{"compound": "ordered Ga1.5Al0.5O3", "space_group": "R3", "method": "PBE0@PBE", "calculated band gap [eV]": 5.86, "experiment": "Ga1.5Al0.5O3 (alloy, monoclinic beta, C2/m): band gap 5.15 eV (film, XPS energy loss onset)"}
{"compound": "Ag3In2BiO6", "space_group": "C2/m", "system": "(010) slab, slab thickness = 5.1 Å", "method": "PBEsol0", "ionization potential [eV]": 5.73}
{"compound": "CoNiSi2", "space_group": "P21", "system": "neutral Si vacancy (next to 4 Co, 3 Ni and 6 Si), 32-atom host supercell, chemical potentials taken from the elemental phases", "method": "PBE", "defect formation energy [eV]": 0.54}
{"compound": "Cu3Au-type NaPb3", "method": "LDA", "density of states within about 0.4 eV of the Fermi level [states/eV per atom]": 0.417}
{"compound": "In5GaSe3Te2S", "system": "2D sheet", "method": "revPBE", "remark": "doubtful", "ionization potential [eV]": 5.56}
{"compound": "Cs2TeCl6 (cesium tellurium chloride)", "space_group": "Fm-3m", "system": "Mo on the Te site, 1 of 4 replaced", "method": "LDA", "net spin moment of the cell [μB]": 1.998, "largest spin moment on one atom [μB]": 1.515}
{"compound": "rocksalt cadmium sulfide", "space_group": "Fm-3m", "method": "PBEsol", "volume [Å³ per atom]": 19.6, "experiment": "CdS (F-43m): volume 24.81 Å³/atom (diffraction)"}
{"compound": "B20 nickel monosilicide", "system": "(001) slab, slab thickness = 4.5 Å", "method": "PBE", "surface energy [J/m²]": 0.94}